First-principles data

Task: estimate the DFT-HSE06 result for the (10-10) surface of Hf6GeAs2 (P-62m) (12.4 Å film).
Answer: density of states within about 0.2 eV of the Fermi energy 0.477 states/eV per atom

Task: estimate the DFT-PBEsol result for Cu2ScSi (Cmcm, orthorhombic).
Answer: K0 131 GPa

Q: What does DFT-PBEsol give for AlGa4As5 (Cm, monoclinic)?
A: The computed Eg is 0.67 eV.
As measured, Al0.2Ga0.8As (alloy, F-43m) has a band gap of 1.7 eV (film, host layers of quantum well solar cell).

Q: What does DFT-HSE06 give for a neutral selenium-site vacancy in Cd5Se4Te (I-4, tetragonal) (30-atom cell)?
A: The computed maximum gap around the Fermi energy is 1.928 eV and the computed energy gap between occupied and unoccupied states is 1.928 eV.
As measured, CdSe0.8Te0.2 (alloy, P63mc) has a band gap of 1.56 eV (film, optical absorption).